We ran rev-vdW-DF2 on PbGeO3 (Pmmn, #59) (remark: without LO-TO splitting) and found that its highest-frequency Γ mode without LO–TO splitting is 788 1/cm.
We ran DFT (PBEsol) on Mn3B4 (Immm, #71) (under biaxial strain of +2% in the (010) plane) and found that its a is 2.976 Å, its b is 2.902 Å, its c-axis lattice parameter is 12.88 Å, its mass density is 6.212 g cm⁻³, its average nearest-neighbor distance is 1.926 Å and its distance from boron to the closest atom in its first coordination shell is 1.727 Å. When Mn3B4 (Immm) is measured, a = 2.96, b = 3.032, c = 12.86 Å (diffraction, on the paper's own axes). When unstrained Mn3B4 (orthorhombic, Immm) is measured, the density is 5.98 g/cm³ (theoretical density).
We ran HSE06 hybrid DFT on HgSnSTe (R3m, #160) and found that its theoretical band gap is 0.0 eV.
When CoRu6Cu5 (Immm, #71) is calculated with PET-OMat-S (machine-learned potential), the cell volume per atom is 13 Å³ per atom.
We ran HSE06+D3 on GeCl3 (R-3, #148) and found that its theoretical smallest direct gap is 4.892 eV and its median photon energy hν for optical transitions is 10.28 eV.
When MgNa2SnSe4 (I-4, #82) is calculated with PET-MAD-S 1.6 (machine-learned potential), the cell volume per atom is 30 Å³ per atom.
When Pb4SnSe5 (R-3m, #166) is calculated with DFT (PBEsol), the cell volume per atom is 28 Å³ per atom.
We ran PET-OMat-S (machine-learned potential) on Cu4As6N12O (I-43m) (at 3 GPa) and found that its cell volume per atom is 13 Å³ per atom.